{"formula": "AgCuCl6", "sg": "R-3", "xc": "HSE06", "remark": "doubtful: a missing or small moment may come from starting with too little spin, or none", "computed band gap [eV]": 0.00}
{"formula": "Al2WO6", "sg": "P-31m", "xc": "r2SCAN", "computed band gap [eV]": 2.82}
{"formula": "MnSnAl", "sg": "P42/mmc", "case": "keeping the MnGaAl lattice", "xc": "AM05", "computed band gap [eV]": 0.00}
{"formula": "RbAcTe2", "sg": "P63/mmc", "xc": "LDA", "computed band gap [eV]": 1.81}
{"formula": "InSn", "sg": "P4/mmm", "xc": "WC", "computed band gap [eV]": 0.00, "measured": "InSn (phase not stated): band gap = 0 eV (a metal, no gap)"}
{"formula": "β-As2Te3", "case": "-0.8% (0001) biaxial strain", "xc": "LDA", "computed band gap [eV]": 0.00, "measured": "unstrained As2Te3 (C2/m): band gap = 1.0 eV (298 K)"}
{"formula": "B3 BeTe", "xc": "HSE06", "computed band gap [eV]": 2.71, "measured": "band gap = 2.8 eV (indirect)"}
{"formula": "BePb4SSe4", "sg": "R3m", "xc": "HSE06", "computed band gap [eV]": 1.14}
{"formula": "TiAg", "sg": "P-6m2", "case": "3:3 superlattice", "xc": "HSE06", "computed band gap [eV]": 0.00}
{"formula": "elpasolite Cs2NaInCl6", "xc": "M06-HF", "computed band gap [eV]": 10.35, "measured": "optical gap = 4.9 eV (powder, UV-vis absorption)"}
{"formula": "CdAt2", "sg": "R-3m", "case": "at 0.5 GPa", "xc": "HSE06+D3", "computed band gap [eV]": 2.17}
{"formula": "RbClF2", "sg": "R-3m", "xc": "LDA", "computed band gap [eV]": 3.21}
{"formula": "Cs4Au4Se2TeS", "sg": "Imm2", "xc": "HSE06", "computed band gap [eV]": 2.56}
{"formula": "Cs2HfBr5I", "sg": "I4mm", "xc": "r²SCANh", "computed band gap [eV]": 3.79}
{"formula": "Ta3Rh5", "sg": "Cmmm", "case": "+1.6% (001) biaxial strain", "xc": "HSE06", "computed band gap [eV]": 0.00}
{"formula": "MgZn2S3", "sg": "I-4m2", "xc": "vdW-DF3-opt1", "computed band gap [eV]": 2.35}
{"formula": "Zr3AgZn2", "sg": "P4/mmm", "case": "(001) plane strained biaxially by +1.6%, remaining dimensions unchanged", "xc": "PBEsol", "computed band gap [eV]": 0.00}
{"formula": "BaNb2O6", "sg": "C2/m", "case": "uniaxial strain ε = -0.8% along [001]", "xc": "GW (G0W0@r²SCAN)", "computed band gap [eV]": 5.50, "measured": "unstrained BaNb2O6 (C2221): band gap = 3.77 eV (powder, diffuse reflectance)"}
{"formula": "AgTlGeF6", "sg": "P312", "case": "-4.5% biaxial strain in the (0001) plane, other dimensions held", "xc": "HSE06", "computed band gap [eV]": 4.83}
{"formula": "TiO2-II", "sg": "Pbcn", "xc": "HISS", "computed band gap [eV]": 4.95, "measured": "TiO2 (Pbcn): optical gap = 3.18 eV (nanostructure, roughly, taken as an indirect gap, at an unstated temperature, by EELS and diffuse reflectance, on a nanocrystalline powder)"}
{"formula": "Sc2ZnAl", "sg": "Cmmm", "xc": "PBEsol", "computed band gap [eV]": 0.00}
{"formula": "Sr2In2PAs", "sg": "P-6m2", "case": "keeping the Sr2Au2PAs lattice", "xc": "HSE12+SOC", "computed band gap [eV]": 0.00}
{"formula": "TaNbTi2C3", "sg": "R3m", "case": "keeping the TaNbW2C3 lattice", "xc": "HSE06", "computed band gap [eV]": 0.00}
{"formula": "ordered In0.5Ga0.5Sb", "sg": "R3m", "xc": "HISS", "remark": "doubtful", "computed band gap [eV]": 0.55, "measured": "In0.5Ga0.5Sb (alloy, F-43m): band gap = 0.34 eV"}